formula  space group  case  method  atomic volume [Å^3/atom]  experiment
Mg₅CuO₆  C2/m  -  HSE06  9.3  -
AlCaGeN₃  Cc  -  r2SCAN  12.5  -
PtBiTe  P3̄m1  -  r2SCAN  26.8  -
HfRaSe₃  P6₃/mmc  -  r2SCAN  29.5  -
Sn₇Ga₃₁TcSb₁₆AsTe₈  Cm  -  r²SCAN+rVV10  28.7  -
HfN (hafnium mononitride)  P6₃/mmc  without spin polarization  r2SCAN  11.8  HfN (Fm-3m): volume 11.53 Å³/atom (diffraction)
LaF₃ (lanthanum trifluoride)  Pnma  -  r2SCAN  14.3  LaF3 (P-3c1): volume 13.69 Å³/atom (diffraction)
ThCu₂RaS₄  P2₁  -  r2SCAN  23.4  -